Formula & Space group & System & Method & Result & expt. \\
\hline
Cr3GeC & Cmcm & (130) surface & BEEF-vdW, on RPBE's structures & adsorption energy of H by BEEF-vdW -0.56 eV & - \\
monoclinic Cu$_{4}$GaAl$_{7}$O$_{16}$ & P2/m, #10 & - & r2SCAN+U & theoretical band gap 1.5 eV & - \\
cubic BaCd$_{15}$O$_{16}$ & Im$\bar{3}$m, #229 & - & HSE06 hybrid DFT & volume 13 Å³/atom & - \\
hexagonal La$_{3}$CuGeS$_{7}$ & P6$_{3}$, #173 & - & HSE06 hybrid DFT & net moment 0.0 μB/atom & - \\
monoclinic Mg$_{2}$CdTe$_{3}$ & Cc, #9 & - & r2SCAN meta-GGA & volume 34 Å³/atom & - \\
(111) monoclinic La$_{2}$Zn$_{2}$O$_{5}$ surface & C2/c, #15 & - & r2SCAN meta-GGA & surface energy 0.9 J/m2 & - \\
Pd4Cu3Sb & Pmma & - & r2SCAN+rVV10 & density 10.82 g/cm³; energy above competing phases 22 meV/atom; cohesive energy 4.37 eV/atom; states at Fermi level 0.31 per eV per atom & - \\
hexagonal CaGe$_{3}$O$_{4}$ & P$\bar{6}$2c, #190 & - & r2SCAN meta-GGA & bulk modulus 55 GPa & - \\
tetragonal Ga$_{4}$SnSb$_{2}$Te & I$\bar{4}$, #82 & - & r2SCAN+rVV10 & shear modulus 31 GPa; Young's modulus 76 GPa & - \\
orthorhombic KTaWO$_{6}$ & Ima2, #46 & - & HSE06 hybrid DFT & theoretical band gap 4.8 eV & - \\
spinel ZnAl$_{2}$S$_{4}$ & - & - & G0W0 with spin-orbit coupling & theoretical band gap 4.0 eV & band gap 3.42 eV (spinel) \\
CaSc2O4 & Pnma & - & r2SCAN+rVV10 & volume 12 Å³/atom & volume 12.20 Å³/atom (diffraction) \\